r²SCAN+rVV10 run on Mg2LuN2 (P-3m1) finished: shear modulus = 45 GPa, Young's modulus = 113 GPa
DFT-r2SCAN run on CsNiPb4 (I4/mcm) finished: volume = 33.8 Å³/atom
DFT-r2SCAN run on Cu3VSe4 (P-43m) finished: volume = 21.7 Å³/atom
DFT-r2SCAN run on alpha-BiB3O6 finished: bulk modulus = 52 GPa; vs experiment: bulk modulus = 38 GPa (high-pressure powder XRD)
DFT-r2SCAN run on Ir4Ti3HfGeSb3 (R3m) finished: bulk modulus = 169 GPa
DFT-r2SCAN run on TeSe3 (P3121) finished: energy of formation = -0.01 eV/atom
DFT-HSE06 run on Zn2AgBO4 (I-42m), elements: metals finished: energy of the cheapest swap of two unlike atoms = 1.05 eV
Boltzmann equation in r²SCAN run on ThOs4Sb12 (Im-3), temperature: 300 finished: mean lattice thermal conductivity at 300 K by the Boltzmann equation in r2SCAN = 0.87 W/(m K), lattice thermal conductivity in its worst direction at 300 K by the Boltzmann equation in r2SCAN = 0.87 W/(m K), ratio of the best direction's lattice thermal conductivity to the worst's at 300 K by the Boltzmann equation in r2SCAN = 1.00, mean width of the phonons, as a share of their frequency, in r2SCAN at 300 K = 3.4 %, share of the lattice thermal conductivity that is tunnelling between modes at 300 K by the Boltzmann equation in r2SCAN = 24.25 %
DFT-r2SCAN run on SnIrMn (Cmcm), (010) surface finished: work function = 4.88 eV
r²SCAN+rVV10 run on Th3LaTe4 (P4/mmm) finished: density = 9.70 g/cm³, energy above competing phases = 34 meV/atom, cohesive energy = 5.55 eV/atom, states at Fermi level = 0.51 per eV per atom
r²SCAN+D4 run on ZnSi2 (P63/mmc), (10-13) surface finished: work function = 4.33 eV
AMSET without the carriers' screening of phonons (r²SCAN's bands fitted to HSE06's, with spin-orbit coupling) run on Ba3Bi4 (P213), temperature: 300, bands: hse06, carriers: holes, doping: 19 finished: mobility of holes at 300 K by AMSET = 50 cm²/(V s), mobility of holes at 300 K by AMSET along the second-best axis = 50 cm²/(V s), share of polar phonons in the pure crystal's scattering of holes at 300 K = 99 %, rate at which polar phonons scatter holes in the pure crystal at 300 K = 58.6 per ps, mobility with 10¹⁹ holes per cm³ at 300 K by AMSET = 46 cm²/(V s), conductivity with 10¹⁹ holes per cm³ at 300 K by AMSET = 73 S/cm
DFT-r2SCAN run on AlScLa2O6 (P2_1/c) finished: electronic permittivity by r2SCAN = 4.55
DFT-r2SCAN run on LaSrKTe7 (Cmcm) finished: width of the hyperbolic range of photon energy = 2.52 eV, chroma C* = 17, lightness L* = 84, redness a* = -3, yellowness b* = 17, least plasma energy over polarisations = 0.02 eV
DFT-r2SCAN run on FeCoB (Fmmm) finished: density = 7.87 g/cm³, energy above competing phases = 45 meV/atom, cohesive energy = 5.41 eV/atom, states at Fermi level = 0.51 per eV per atom
r²SCAN+U run on Ag2CoIO6 (R3) finished: net moment = 0.00 μB/atom